Calculated properties

crystal & symmetry & system & measured & theory & remark & result \\
\hline
Os$_2$Sc & P6$_3$/mmc & - & - & PBE+D3 & - & magnetic moment per atom 0.0 μB per atom \\
body-centered cubic barium & - & - & longitudinal speed of sound 2080 m/s, or 2.08 km/s (295 K), transverse speed of sound 1160 m/s (W type (bcc)), Debye temperature 110.5 K (calorimetric, T^3 term of the low-temperature heat capacity) & RPBE & - & longitudinal velocity of sound 2.10 km/s; transverse elastic wave velocity 1.24 km/s; characteristic Debye temperature Θ 95.2 K \\
rhombohedral potassium iodate & - & - & KIO3 (monoclinic): refractive index 1.7 (single crystal, at 589 nm, least principal value) & DFT (LDA) & of the electrons alone, at long wavelengths & optical index n 2.17; optical birefringence 0.195 \\
dolomite CaMg(CO3)2 & R-3 & - & - & optB88-vdW & - & calculated minimum direct energy gap 5.49 eV \\
rock-salt europium telluride & - & - & volume 35.68 Å³/atom (diffraction) & DFT-PBEsol & - & volume per atom 33 Å³ per atom \\
KBO2 & R-3c & - & volume 14.37 Å³/atom (diffraction) & DFT-r2SCAN & - & volume per atom 14 Å³ per atom \\
rhombohedral bismuth ferrite & - & - & BiFeO3 (perovskite): saturation moment per atom 0.01 μB (in a saturating field, 5 K, weak ferromagnetism of canted antiferromagnet, epitaxial film, SQUID magnetometry) & BEEF-vdW & in its own antiferromagnetic order & magnetic moment per atom 0.0 μB per atom \\
zircon-type terbium phosphate & - & - & - & HSE06+D3 & - & isotropic shear modulus 65.5 GPa; polycrystalline Young's modulus E 173 GPa; orientation-averaged Poisson's ratio 0.320; second-order elastic constant C$_{11}$ 304 GPa; second-order elastic constant C$_{12}$ 31.5 GPa; second-order elastic constant C$_{13}$ 103 GPa \\
CsB$_3$O$_5$ (cesium triborate) & P2$_1$2$_1$2$_1$ & single point on the r2SCAN geometry & optical gap 7.42 eV (absorption edge) & PBE0 & - & calculated energy gap 8.0 eV \\
Cs3As & P63cm & on the r2SCAN+rVV10 structure & - & LAK & - & calculated minimum direct energy gap 0.42 eV \\
B20 iron germanide & - & - & band gap 0 eV (a metal, no gap) & r²SCAN0 & - & calculated energy gap 0.0 eV \\
zinc-blende ZnTe & - & - & volume 28.22 Å³/atom (diffraction) & PBEsol, at 300 K with vibrations, on the crystal relaxed again in that & - & volume per atom 28 Å³ per atom \\